{"compound": "MnNiSb₂", "space_group": "P3̄m1, No. 164", "method": "GGA-PBEsol", "remark": "not the ground state", "bulk modulus [GPa]": 99}
{"compound": "SrCd₂Sn₂", "space_group": "P2₁/m, No. 11", "method": "PET-OMat-S (machine-learned potential)", "bulk modulus [GPa]": 39}
{"compound": "Au₄SrAs₂", "space_group": "R3̄m, No. 166", "method": "PET-MAD-S 1.6 (machine-learned potential)", "bulk modulus [GPa]": 71}
{"compound": "C16H22Br6F2Sb2Sn", "space_group": "P-1", "method": "rVV10", "bulk modulus [GPa]": 11}
{"compound": "Zr₂AlO", "space_group": "P6₃/mmc, No. 194", "system": "on the lattice of Ti2AlO", "method": "r2SCAN meta-GGA", "bulk modulus [GPa]": 331}
{"compound": "antifluorite rubidium monoxide", "method": "GGA-PBEsol", "bulk modulus [GPa]": 27}
{"compound": "Pd₅Mg", "space_group": "P6̄2m, No. 189", "method": "EAM (force field)", "bulk modulus [GPa]": 153}
{"compound": "Pt₂Al", "space_group": "I4/mmm, No. 139", "method": "PET-MAD-S 1.6 (machine-learned potential)", "bulk modulus [GPa]": 181}
{"compound": "In₂Al₂P₃Sb", "space_group": "Cm, No. 8", "method": "GGA-PBEsol", "bulk modulus [GPa]": 67}
{"compound": "Rb2CaHgF6", "space_group": "Fm-3m", "method": "PET-MAD-S 1.6 (machine-learned potential)", "bulk modulus [GPa]": 56}
{"compound": "Mg2Zn3Se2O3", "space_group": "P1", "method": "MACE-MPA-0 (machine-learned potential)", "bulk modulus [GPa]": 78}
{"compound": "Hf₄Mo₃", "space_group": "R3̄m, No. 166", "method": "r2SCAN meta-GGA", "bulk modulus [GPa]": 144}
{"compound": "Sr₂Ca₃Ir₂", "space_group": "C2/m, No. 12", "method": "GGA-PBEsol", "bulk modulus [GPa]": 38}
{"compound": "La2Y2In2O", "space_group": "I4/mmm", "method": "SevenNet-l3i5 (machine-learned potential)", "bulk modulus [GPa]": 64}
{"compound": "RhPd₇", "space_group": "Fm3̄m, No. 225", "method": "GGA-PBEsol", "bulk modulus [GPa]": 216}
{"compound": "NbIrGe", "space_group": "P4̄2m, No. 111", "method": "PET-OMat-S (machine-learned potential)", "bulk modulus [GPa]": 169}
{"compound": "CuBSSe", "space_group": "Cc, No. 9", "method": "PET-OMAD-S (machine-learned potential)", "bulk modulus [GPa]": 109}
{"compound": "VCrMoMn", "space_group": "P42/mmc", "method": "SevenNet-l3i5 (machine-learned potential)", "bulk modulus [GPa]": 228}
{"compound": "MgLaZn₂In", "space_group": "F222, No. 22", "system": "F222 order", "method": "MACE-MPA-0 (machine-learned potential)", "bulk modulus [GPa]": 58}
{"compound": "Sc₂CoGa", "space_group": "P4/mmm, No. 123", "method": "DFT-LDA", "bulk modulus [GPa]": 113}
{"compound": "Cu₇PtIn", "space_group": "Imm2, No. 44", "method": "MACE-MPA-0 (machine-learned potential)", "bulk modulus [GPa]": 128}
{"compound": "CaY₂ZrO₆", "space_group": "R3, No. 146", "method": "SevenNet-0+D3(BJ) (machine-learned potential)", "bulk modulus [GPa]": 129}
{"compound": "Ga₂In₂Te₅Se", "space_group": "P1, No. 1", "method": "PET-OMat-S (machine-learned potential)", "bulk modulus [GPa]": 19}
{"compound": "Fe₄IrCoSi₂", "space_group": "P4̄m2, No. 115", "method": "SevenNet-l3i5 (machine-learned potential)", "bulk modulus [GPa]": 274}
{"compound": "HfIr3", "space_group": "Pm-3m", "system": "at 2 GPa", "method": "DFT-LDA", "bulk modulus [GPa]": 333, "experiment": "HfIr3 (Pm-3m): bulk modulus = 279 GPa (powder, high-pressure X-ray diffraction)"}
{"compound": "RbLuTe₂", "space_group": "P6₃/mmc, No. 194", "method": "HSE06 hybrid DFT", "bulk modulus [GPa]": 30}
{"compound": "V₃FeCo₄", "space_group": "I4/mmm, No. 139", "method": "GGA-PBEsol", "bulk modulus [GPa]": 250}
{"compound": "MgAl₂Ga", "space_group": "I4̄m2, No. 119", "method": "MACE-MPA-0 (machine-learned potential)", "bulk modulus [GPa]": 58}
{"compound": "NaCl-type mercury(II) oxide", "method": "rev-vdW-DF2", "bulk modulus [GPa]": 124, "experiment": "HgO (Pnma): bulk modulus = 44 GPa"}
{"compound": "Mn₂FeSi", "space_group": "I4/mmm, No. 139", "method": "DFT-LDA", "bulk modulus [GPa]": 270}
{"compound": "TaSi₅CGe₅", "space_group": "P3m1, No. 156", "method": "PET-OMAD-S (machine-learned potential)", "bulk modulus [GPa]": 84}
{"compound": "CsLiOsO4", "space_group": "I-4", "method": "BLYP", "bulk modulus [GPa]": 15}